First-principles data

| crystal | symmetry | system | theory | remark | result | measured |
|---|---|---|---|---|---|---|
| ordered Ba₀.₅Sr₀.₅SnN₂ | I-4, tetragonal | - | PBEsol+D3(BJ)-ATM | - | mean atomic volume 16.9 Å^3/atom | - |
| Ti₂Si | P-62m, hexagonal | - | PBEsol | - | electron-phonon resistivity at 300 K 27.8 micro-ohm cm | - |
| TiZnBi | I4/mmm, tetragonal | - | HISS+SOC | - | computed E_gap 0.00 eV | - |
| Cu₂ZnPbSe₄ | I-4, tetragonal | at 4 GPa | HISS | doubtful | computed smallest direct gap 0.620 eV | - |
| MgVO₃ | Cmcm, orthorhombic | uniaxially strained by -3% along [001], zero transverse strain | SCAN+rVV10 | - | highest spin moment of any atom 1.008 μB | - |
| Sc2GeSe | C2/m | - | HSE06 | - | computed E_gap 0.00 eV | - |
| alpha-molybdenum diboride | P6/mmm, hexagonal | - | HSE06 | - | DOS near EF (about ±0.2 eV) 0.396 states/eV per atom; average Fermi velocity 7.654 10⁵ m/s | - |
| Au2HgSnSeTe3 | Cm | - | HSE06 | - | mean atomic volume 31.8 Å^3/atom | - |
| BaPdZn₂ | R-3m, rhombohedral | (0001) in-plane biaxial strain of +2.4% | HSE06 | - | mean atomic volume 25.7 Å^3/atom | - |
| Ba2TiPbO6 | Amm2 | - | SevenNet-l3i5 (machine-learned potential) | without LO-TO splitting | top zone-centre optical mode 658 cm⁻¹ | - |
| Ti₃S₂Se₄ | P3m1, trigonal | (0001) in-plane biaxial strain of +0.5% | r2SCAN+D3(BJ) | - | lattice constant a 3.506 Å; c 17.80 Å; crystallographic density Dx 4.588 g/cc; ⟨dNN⟩ 2.489 Å; minimum distance from Se to its nearest neighbors 2.538 Å; largest Se–ligand distance in the first coordination shell 2.565 Å | - |
| Hf₂ZrGa₃Al₆ | Fmmm, orthorhombic | at 6 GPa | PET-OMat-S (machine-learned potential) | without LO-TO splitting | top zone-centre optical mode 349 cm⁻¹ | - |
| ScSe (scandium monoselenide) | P6₃/mmc, hexagonal | - | OFR2 | - | mean atomic volume 20.2 Å^3/atom | ScSe (Fm-3m): volume = 20.09 Å³/atom (diffraction) |
| Ti₆Ru₂CoNiCu₂ | I4mm, tetragonal | - | MS0 | - | formation energy -0.45 eV atom⁻¹ | - |
| NiSn₄ | Fmmm, orthorhombic | - | optPBE-vdW | - | DOS near EF (about ±0.4 eV) 0.507 states/eV per atom | - |
| FeGeF₆ | R-3, rhombohedral | - | PET-OMat-S (machine-learned potential) | without LO-TO splitting | top zone-centre optical mode 601 cm⁻¹ | - |